First-principles data

Q: What does HSE06+D3 give for ordered Al$_{0.25}$In$_{0.75}$Se (P1, No. 1)?
A: The volume is 28.8 Å^3/atom.

Task: estimate the r2SCAN result for Ba$_2$MgAgAl$_4$ (C2/m, No. 12).
Answer: unit cell dimension a 12.81 angstrom, b-axis length 4.536 angstrom, unit-cell edge length c 8.067 angstrom, mass density 3.746 g/cm³, mean nearest-neighbour distance 2.909 angstrom and conventional unit-cell parameter β 103.3 deg

Q: What does r2SCAN give for TaNi$_4$ (I4/m, No. 87)?
A: The volume is 11.8 Å^3/atom.

Q: What does EAM (force field) give for FeCoPd$_6$ (P4/mmm, No. 123) (-2.25% biaxial strain in the (001) plane)?
A: The volume is 13.8 Å^3/atom.

Q: What does PBEsol+DMFT give for CuCo5 (Cmmm) (+1.5% biaxial strain in the (100) plane)?
A: The maximum PM-phase persistent d-shell moment is 1.259 μB, the instantaneous d-shell moment (maximum over sites) is 1.737 μB and the quasiparticle mass enhancement is 3.078.

Q: What does TM give for Sc6Ru3Pd2 (Immm) (remark: doubtful: it includes the strain energy of another functional's geometry)?
A: The ΔH$_f$ is -0.55 eV per atom.

Q: What does rev-vdW-DF2 give for PbBiTe$_3$ (P$\bar{3}$1m, No. 162) (on the lattice of GeBiTe3)?
A: The DOS within ~0.2 eV of E$_F$ is 0.255 states/eV per atom.

Q: What does PBEsol give for ordered Hg$_{0.2}$Cd$_{0.8}$Se (I$\bar{4}$, No. 82)?
A: The ΔH$_f$ is -0.49 eV per atom.

Q: What does r2SCAN give for Fe3Ge (Fm-3m) (-1% biaxial strain in the (110) plane)?
A: The magnetic moment is 1.65 Bohr magnetons per atom.
Experimentally, unstrained Fe3Ge (Fm-3m) has a saturation moment per atom of 1.323 μB (saturation magnetisation).

Q: What does r2SCAN give for Rb$_3$KCu$_2$Sb$_2$ (Pm, No. 6)?
A: The ΔH$_f$ is -0.40 eV per atom.

Q: What does PBEsol give for Ir$_2$Sn$_2$SeS (Pc, No. 7)?
A: The conduction-band effective mass is 2.07 m_0.

Task: estimate the rev-vdW-DF2 result for VSeS (R$\bar{3}$m, No. 166).
Answer: mass density 4.890 g/cm³, mean nearest-neighbour distance 2.413 angstrom, unit cell dimension a 3.243 angstrom, unit-cell edge length c 72.47 angstrom and ⟨d$_{NN}$⟩ (V site, 6-fold coordination) 2.414 angstrom